Task: estimate the DFT-PBE result for bct Sn in I4/mmm.
Answer: B$_{0}$ 46 GPa
Experimentally, Sn (I4/mmm) has a bulk modulus of 56.65 GPa (body-centered tetragonal, high-pressure phase, extrapolated to zero pressure, diamond anvil XRD).

Q: What does DFT-PBEsol give for Ta2CuAl in P4/mmm?
A: The B$_{0}$ is 179 GPa.

Task: estimate the DFT-PBEsol result for hexagonal La$_{2}$O$_{3}$.
Answer: B$_{0}$ 124 GPa
As measured, it has a bulk modulus of 113 GPa (A-type hexagonal).

Task: estimate the PET-OMAD-S (machine-learned potential) result for γ-MgAgSb (under 6 GPa pressure).
Answer: B$_{0}$ 90 GPa

Q: What does DFT-PBEsol give for face-centered cubic Pd?
A: The B$_{0}$ is 204 GPa.
Experiment gives it a bulk modulus of 180 GPa (fcc).

Q: What does DFT-PBEsol give for bcc Li?
A: The B$_{0}$ is 13 GPa.
Experiment gives it a bulk modulus of 11.1 GPa (293 K).

Q: What does DFT (r2SCAN) give for Hf$_{2}$TaC$_{2}$N in P$\bar{3}$m1?
A: The B$_{0}$ is 283 GPa.

Q: What does DFT-PBEsol give for In$_{3}$PAsSb in Imm2?
A: The B$_{0}$ is 54 GPa.

Task: estimate the PET-OMat-S (machine-learned potential) result for NbMoN$_{2}$ in Pmm2.
Answer: B$_{0}$ 341 GPa

Q: What does DFT-PBEsol give for NaInSe$_{2}$ in R$\bar{3}$m (under 2 GPa pressure)?
A: The B$_{0}$ is 51 GPa.

Q: What does DFT (r2SCAN) give for NbMo$_{2}$ in P$\bar{3}$m1?
A: The B$_{0}$ is 239 GPa.

Q: What does DFT-PBEsol give for rhombohedral Bi in R$\bar{3}$m (under 4 GPa pressure)?
A: The B$_{0}$ is 61 GPa.
As measured, Bi (I, R-3m) at ambient pressure has a bulk modulus of 31.5 GPa.

Task: estimate the DFT-PBEsol result for Li2CN2 in I4/mmm (+3% biaxial strain in the (001) plane).
Answer: B$_{0}$ 45 GPa

Q: What does PET-OMAD-S (machine-learned potential) give for RbYS$_{2}$ in R$\bar{3}$m?
A: The B$_{0}$ is 44 GPa.

Q: What does PET-OMAD-S (machine-learned potential) give for B$_{2}$AlN$_{3}$ in P3m1?
A: The B$_{0}$ is 282 GPa.

Q: What does DFT-PBEsol give for 2H-AlP?
A: The B$_{0}$ is 87 GPa.
In experiments on AlP (F-43m), the bulk modulus is 95 GPa.

Q: What does PBE+D3(BJ) give for 1T-SnSSe (under biaxial strain of +1% in the (0001) plane)?
A: The B$_{0}$ is 34 GPa.

Task: estimate the EAM (force field) result for MoWAl6 in P4/mmm (remark: doubtful: it relaxed to a cell whose proportions differ from the given one's by over 8%).
Answer: B$_{0}$ 81 GPa

Q: What does DFT-PBEsol give for Zn$_{3}$CdO$_{4}$ in Pm$\bar{3}$m?
A: The B$_{0}$ is 173 GPa.

Task: estimate the PET-OMAD-S (machine-learned potential) result for wurtzite InSb in P6$_{3}$mc.
Answer: B$_{0}$ 46 GPa
In experiments on InSb (F-43m), the bulk modulus is 47.3 GPa.

Task: estimate the PET-OMAD-S (machine-learned potential) result for MgCdTe$_{2}$ in P$\bar{4}$m2.
Answer: B$_{0}$ 38 GPa

Q: What does DFT-PBEsol give for chalcopyrite AgGaTe$_{2}$?
A: The B$_{0}$ is 49 GPa.
Measurements on it find a bulk modulus of 41.21 GPa (powder).

Q: What does DFT-PBEsol give for B2 WMo in Pm-3m?
A: The B$_{0}$ is 304 GPa.

Task: estimate the DFT-PBEsol result for GeSi$_{3}$ in P3m1 (under biaxial strain of -3% in the (0001) plane).
Answer: B$_{0}$ 106 GPa

Task: estimate the PET-OMAD-S (machine-learned potential) result for Rb2NaInF6 in Fm-3m.
Answer: B$_{0}$ 39 GPa

Q: What does PET-MAD-S 1.6 (machine-learned potential) give for AlWCN in P3m1?
A: The B$_{0}$ is 230 GPa.

Q: What does PET-OMAD-S (machine-learned potential) give for AlInSb$_{2}$ in P$\bar{4}$m2?
A: The B$_{0}$ is 46 GPa.

Q: What does PET-OMAD-S (machine-learned potential) give for Ag$_{3}$Rh in Pm$\bar{3}$m?
A: The B$_{0}$ is 146 GPa.

Task: estimate the PET-OMAD-S (machine-learned potential) result for rocksalt BaO (under 1.5 GPa pressure).
Answer: B$_{0}$ 78 GPa
In the lab, BaO (rock salt, Fm-3m) at ambient pressure shows a bulk modulus of 75.4 GPa (298 K, adiabatic, Hill average of single-crystal constants, ultrasonic pulse).

Q: What does DFT-PBEsol give for RuCoSi$_{2}$ in P4/mmm?
A: The B$_{0}$ is 256 GPa.

Q: What does DFT-PBEsol give for MgAg in R-3m?
A: The B$_{0}$ is 73 GPa.
Experiment gives MgAg (Pm-3m) a bulk modulus of 66.2 GPa (single crystal, 250 K, adiabatic).

Q: What does PET-MAD-S 1.6 (machine-learned potential) give for BeZnS$_{2}$ in P3m1?
A: The B$_{0}$ is 83 GPa.